Simulation summary

Formula & Space group & Method & Calculated band gap [eV] & observed \\
\hline
Cs5Au3O2 & Pbam & hybrid DFT (HSE06) & 1.8 & - \\
wulfenite (PbMoO4) & I41/a & hybrid DFT (HSE06) & 3.7 & - \\
Na2NiCo2S4 & C2/m & hybrid DFT (HSE06) & 2.2 & - \\
MnCaGe$_{2}$O$_{6}$ & C2/c & DFT (r2SCAN) & 1.3 & band gap 3.44 eV (powder, diffuse reflectance) \\
Bi$_{2}$BaTe$_{4}$ & I$\bar{4}$2d & hybrid DFT (HSE06) & 0.6 & - \\
BeNi$_{2}$KAs & I4/mmm & r²SCAN+rVV10 & 0.0 & - \\
magnesium tin nitride & Pmc2$_{1}$ & hybrid DFT (HSE06) & 2.1 & MgSnN2 (alloy, Fm-3m): band gap 2.3 eV \\
PH$_{3}$Cl$_{2}$ & R$\bar{3}$m & r²SCAN+D4 & 3.9 & - \\